## Rb3Sb2Br9 (P-3m1)
HSE results
calculated smallest valence-to-conduction band separation at the same k-point: 2.52 eV
lab value: optical gap = 2.48 eV

## InAlP₂ (I4̄2d)
r2SCANh results
cell volume per atom: 23 Å³/atom

## RbCuZrS₃ (Cmcm)
GGA-PBEsol results
calculated smallest valence-to-conduction band separation at the same k-point: 0.52 eV
lab value: band gap = 1.44 eV (diffuse reflectance)

## CaZn₂P₂ (P3̄m1)
vdW-DF3-opt2 results
cell volume per atom: 19 Å³/atom
lab value: volume = 19.31 Å³/atom (diffraction)

## CsCl-type TlBr (Pm3̄m)
AM05 results
TO phonon frequency at Γ: 22.9 1/cm
lab value: zone-centre TO phonon = 43 cm⁻¹ (table mostly at 300 K)

## Ba₂In₂Se₅ (Pbca)
GGA-PBEsol results
cell volume per atom: 30 Å³/atom
lab value: volume = 30.57 Å³/atom (diffraction)

## Cs₃Nb₂AsSe₁₁ (Cc), r2SCAN+rVV10 optimized structure
r2SCAN+rVV10 with independent particles and HSE06's gap, where absorption reaches 1 per μm results
remark: by direct transitions alone, 0.12 eV above the indirect gap
calculated Eg^opt: 2.05 eV

## C15 LaRh₂
rVV10 results
unit-cell edge length a: 7.776 Å
lab value: a = 7.628 Å (diffraction)

## HgCdSBr (Cmmm)
r2SCANh results
calculated band gap: 0.0 eV
lab value: HgCdSBr (orthorhombic): band gap = 2.41 eV

## spinel ZnCr₂Se₄
PBE0 results
calculated smallest valence-to-conduction band separation at the same k-point: 2.01 eV
lab value: optical gap = 1.28 eV (at room temperature, by optical measurement, on a single crystal)

## rock-salt YbS (Fm3̄m)
AM05 results
K0: 69 GPa
lab value: bulk modulus = 72 GPa (298 K)

## skutterudite CoSb₃
GGA-PBEsol results
ΔEf: -0.2 eV atom⁻¹
lab value: formation enthalpy = -66 kJ/mol (298 K, thermochemical tables)

## Cs₂PdSe₈ (I4₁/acd)
B3LYP results
cell volume per atom: 39 Å³/atom

## CdSiO₃ (P2₁/c)
B3LYP results
ΔEf: -2.3 eV atom⁻¹
lab value: formation enthalpy = -1189 kJ/mol (monoclinic, 298 K)

## ZrW2O8 (P213)
revPBE+D3 results
remark: D3 may have made this false
elastic modulus C33: 131 GPa
elastic modulus C44: 25.1 GPa
elastic modulus C66: 25.1 GPa
lab value: C44 = 27.4 GPa (alpha, cubic, 300 K, resonant ultrasound)

## orthorhombic GdAlO₃
HSE results
calculated smallest valence-to-conduction band separation at the same k-point: 6.92 eV
lab value: optical gap = 7.08 eV (host exciton energy)